Simulation summary

When a nanosheet of alpha-germanium monosulfide (layer count 3) is calculated with rev-vdW-DF2, the ionization energy is 5.09 eV. When GeS (orthorhombic layered, Pnma) is measured, the ionisation energy is 5.74 eV (XPS).

We ran DFT (PBE) on substitutional Cd on the Ga site in tetragonal GaBi (gallium bismuthide) (P4/nmm, No. 129) (x_Cd = 6.25%) and found that its lattice constant a is 4.683 Å, its lattice constant c is 5.056 Å, its mean distance from the doped site to its 8 nearest neighbours is 3.172 Å and its change in volume per atom is 0.516 %.

When rhombohedral TaS2 (tantalum disulfide) (R-3m, No. 166) is calculated with rSCAN, the density of states at the Fermi level is 0.460 states/eV per atom and the mean Fermi velocity is 6.397 10⁵ m/s.

We ran SevenNet-0+D3(BJ) (machine-learned potential) on monoclinic ZnMg5O6 (C2/m, No. 12) and found that its volume is 9.4 Å³/atom.

We ran DFT (PBE) on a slab model of the (001) surface of TiO2 (titanium dioxide) (roughly 9 Å in thickness, outermost O sites occupied by Se) and found that its calculated smallest direct gap is 1.893 eV.

When a (11-20)-oriented surface of trigonal In4Li5 (P-3m1, No. 164) (9.4-Å-thick slab) is calculated with DFT (r2SCAN), the density of states within about 0.2 eV of the Fermi level is 0.310 states/eV per atom.

We ran DFT (PBEsol) on a (100)-oriented surface of orthorhombic Pt2GeSi (Pmn21, No. 31) (5.4-Å-thick slab) and found that its work function is 4.84 eV.

When a (11-20)-oriented surface of hexagonal YLa (P-6m2, No. 187) (10.9-Å-thick slab) is calculated with DFT (PBEsol) (remark: doubtful), the density of states within about 0.2 eV of the Fermi level is 1.736 states/eV per atom.

We ran DFT (PBE) on a (100)-oriented surface of orthorhombic Si2CGe (Pmn21, No. 31) (5.1-Å-thick slab) (remark: doubtful: it includes the strain energy of another functional's geometry) and found that its surface energy is 1.23 J/m2.

When a neutral Sb antisite on the Ga site (site 2 of 3) in monoclinic AlGaSb2 (Pm, No. 6) (pure-element reservoirs, 24-atom supercell) is calculated with AM05 (remark: doubtful: it includes the strain energy of another functional's geometry), the formation energy is 1.59 eV.

We ran PBE0@PBE on a nanosheet of monoclinic ZrHfS4 (C2/m, No. 12) (layer count 3) and found that its electron affinity is 4.63 eV.

When a (11-20)-oriented surface of trigonal AlInPAs (P3m1, No. 156) (6.2-Å-thick slab) is calculated with rev-vdW-DF2, the ionization energy is 5.45 eV.